Calculated properties

## ordered In₀.₄Ga₀.₆As [Imm2], biaxially strained by -2.4% in the (001) plane
HSE06+D3(BJ) results
theoretical smallest valence-to-conduction band gap at the same k-point: 0.927 eV
experiment: In0.4Ga0.6As (alloy, F-43m): band gap 0.9 eV (polycrystal, direct, n-type, extrapolated to 0 K, optical absorption)

## VSnS4 [P3m1], spins ferromagnetic
LDA results
formation energy per atom: -0.67 eV/atom

## GaAl2As3 [P3m1], on the lattice of GaAl2P3
GW (G0W0@PBE) results
theoretical electronic band gap: 1.81 eV

## Zn₂La [Imma]
SevenNet-l3i5 (machine-learned potential) results
volume per atom: 22.8 Å³ per atom
experiment: volume 23.00 Å³/atom (diffraction)

## TiSnS₂Se₂ [P2/m]
LDA results
lowest zone-centre optic mode frequency (negative when imaginary): 56.17 cm⁻¹

## InBSb₂ [P3m1]
LDA results
volume per atom: 24.8 Å³ per atom

## MgCd₂Se₃ [P3m1], +3% [11̄00] uniaxial strain
PBEsol results
a: 4.350 Å
c: 10.34 Å
mass density: 4.875 g/cm3
mean NN distance: 2.605 Å
smallest first-neighbour distance of cadmium: 2.629 Å
d_max from Cd to its first coordination shell: 2.640 Å

## TaPtSe2Te2 [P2/m]
rev-vdW-DF2 results
remark: doubtful: the average over energy may be far from the value at the Fermi level itself, and can even change the other way
mean density of states in a window of roughly ±0.2 eV centred on E_F: 0.611 states/eV per atom

## Cu₅Pd₅EuK [Cmm2]
PBEsol results
volume per atom: 16.5 Å³ per atom

## chalcopyrite SnCdAs₂
r2SCAN results
volume per atom: 28.4 Å³ per atom

## MoWTa₂Se₈ [Imm2]
SevenNet-0 (machine-learned potential) results
remark: doubtful: it includes the strain energy of another functional's geometry
formation energy per atom: -0.73 eV/atom

## TiSi6C7 [R3m]
PBEsol results
a: 3.104 Å
c: 53.84 Å
mass density: 3.332 g/cm3
mean NN distance: 1.897 Å
smallest first-neighbour distance of titanium: 1.977 Å
d_max from Ti to its first coordination shell: 2.056 Å

## CaCu5-type Ni₅La
PBEsol results
mean density of states in a window of roughly ±0.2 eV centred on E_F: 1.012 states/eV per atom
spin polarisation near the Fermi level: -25.20 %
maximum local spin moment: 0.306 μB

## Cd₄Sb₂Se [P6̄m2]
LDA results
volume per atom: 32.4 Å³ per atom

## AlNaSi [P4/nmm]
PBEsol results
a: 4.104 Å
c: 7.296 Å
mass density: 2.110 g/cm3
mean NN distance: 2.744 Å
smallest first-neighbour distance of sodium: 3.110 Å
d_max from Na to its first coordination shell: 3.521 Å
experiment: a = 4.119, c = 7.362 Å (polycrystal)

## WSSe, 2D sheet, ε_biax = +0.75% in plane
CHGNet 0.3.0 (machine-learned potential) results
strain energy: 1.362 meV atom⁻¹
mean in-plane 2D stress (positive = tensile): 0.867 N/m

## Cu3Ti-type SnCu₃, biaxially strained by +3.6% in the (001) plane
r2SCAN results
mean density of states in a window of roughly ±0.2 eV centred on E_F: 0.243 states/eV per atom
mean in-plane normal stress in the tension-positive convention: 4.733 GPa

## Sn2GeSiO8 [P2/m], +4.5% biaxial strain in the (001) plane, other dimensions held
HSE06@PBE results
theoretical smallest valence-to-conduction band gap at the same k-point: 2.031 eV

## CoGe [P6₃/mmc]
PBEsol results
volume per atom: 15.9 Å³ per atom

## FeLa₂SrO₆ [R3̄]
rSCAN results
total magnetic moment per atom: 0.40 μB per atom

## ordered ZnS₀.₅Se₀.₅ [P4̄m2], biaxially strained by -1% in the (001) plane
PBE results
remark: without LO-TO splitting
highest-frequency Γ mode without LO–TO splitting: 274 cm⁻¹

## AlInO₃ [P6₃/mmc], +2% (101̄0) biaxial strain, out-of-plane dimension fixed
HSE06@PBE results
theoretical electronic band gap: 3.45 eV

## TiPbCSn [P3m1]
rev-vdW-DF2 results
mean density of states in a window of roughly ±0.2 eV centred on E_F: 0.807 states/eV per atom
spin polarisation near the Fermi level: -6.89 %
maximum local spin moment: 0.905 μB

## rock-salt LiCl, biaxially strained by +3% in the (110) plane
PBE+D4 results
m_e*: 0.46 m₀

## Cr₂HfN₃ [I4/mmm]
PBEsol results
mass density: 9.205 g/cm3
mean NN distance: 2.030 Å
a: 3.047 Å
c: 12.61 Å
mean Cr-site bond distance (CN = 6): 2.124 Å

## GaScCu₂O₄ [P3̄m1]
RPBE results
G_Hill: 44.44 GPa
polycrystalline Young's modulus (Hill): 119.2 GPa
stiffness matrix element C11: 184.9 GPa
stiffness matrix element C12: 62.35 GPa
stiffness matrix element C13: 82.70 GPa

## K3TeF [Pm-3m], -1.2% biaxial strain in the (001) plane
TASK results
theoretical electronic band gap: 5.10 eV

## FeCdPBr, 2D sheet
PBE results
remark: not the ground state
total magnetic moment per atom: 0.76 μB per atom

## ε-FeSi [P2₁3], -0.8% [111] uniaxial strain
PBEsol results
volume per atom: 10.6 Å³ per atom

## Mg2PdAg [P4/mmm], +1.2% biaxial strain in the (110) plane
PBE results
lowest zone-centre optic mode frequency (negative when imaginary): 88.01 cm⁻¹

## ordered CaBr₁.₅Cl₀.₅ [Pm], +1.2% [001] uniaxial strain
HSE06@PBE results
theoretical electronic band gap: 5.96 eV

## TaAgS₃ [Amm2]
PBEsol results
volume per atom: 19.0 Å³ per atom
experiment: TaAgS3 (Cmc21): volume 18.39 Å³/atom (diffraction)